- rhombohedral potassium mercury phosphide K4HgP2 (R-3m): hybrid DFT (HSE06) calculated band-gap energy 1.7 eV
- Rb2TaSbO6 (C2/m): DFT (PBEsol) net magnetization 0.0 μB per atom
- CaTiO3 (R-3): DFT (r2SCAN) formation enthalpy -3.4 eV per atom; vs experiment: CaTiO3 (Pnma): formation enthalpy = -1660.6 kJ/mol (298 K)
- tetragonal manganese niobium tungsten oxide MnNbWO6 (P42nm): r2SCAN+U site magnetic moment (max.) 4.11 μB, μ_0M_s 0.00 T, FM stabilisation energy against the most favourable competing order -23 meV per magnetic atom
- trigonal nickel rhodium selenide NiRhSe2 (P-3m1): DFT (r2SCAN) net magnetization 0.2 μB per atom
- monoclinic FFeH2O2 (Cc): r2SCAN+U largest altermagnetic band splitting 0.20 eV, average altermagnetic (AM) splitting of opposite-spin bands 0.048 eV, energy by which the lowest altermagnetic ordering is favored over its best non-AM competitor 38.9 meV per magnetic atom
- tetragonal indium chromium telluride In2CrTe4 (I4/m): DFT (r2SCAN) density ρ 5.37 g/cc, energy above the convex hull of competing phases 74 meV/atom, E_coh 2.87 eV per atom
- trigonal Br3Eu2MgP (P-3m1): r2SCAN+rVV10 (remark: the magnetic order is undecided) net magnetization 0.0 μB per atom
- hexagonal barium zirconium selenide: DFT (PBE) formation enthalpy -1.6 eV per atom
- monoclinic NaO6RuSrTc (P21): DFT (r2SCAN) calculated band-gap energy 0.1 eV
- Rb3MoI3Br3 (R3c): r2SCAN+rVV10 density ρ 4.11 g/cc, energy above the convex hull of competing phases 23 meV/atom, E_coh 3.07 eV per atom
- hexagonal ZrI3 (zirconium(III) iodide) (P-62m): hybrid DFT (HSE06) volume per atom 46 Å3/atom; vs experiment: ZrI3 (P63/mcm): volume = 37.78 Å³/atom (diffraction)
- LuYF6 (P-6): DFT (r2SCAN) formation enthalpy -4.4 eV per atom
- Cs2CoS3 (C2/m): DFT (r2SCAN) net magnetization 0.0 μB per atom
- orthorhombic Mn6Au2Sn intermetallic (Fmmm): DFT (r2SCAN) volume per atom 16 Å3/atom
- monoclinic BrI2V (C2/m): r2SCAN+rVV10 density ρ 4.84 g/cc, energy above the convex hull of competing phases 6 meV/atom, E_coh 3.18 eV per atom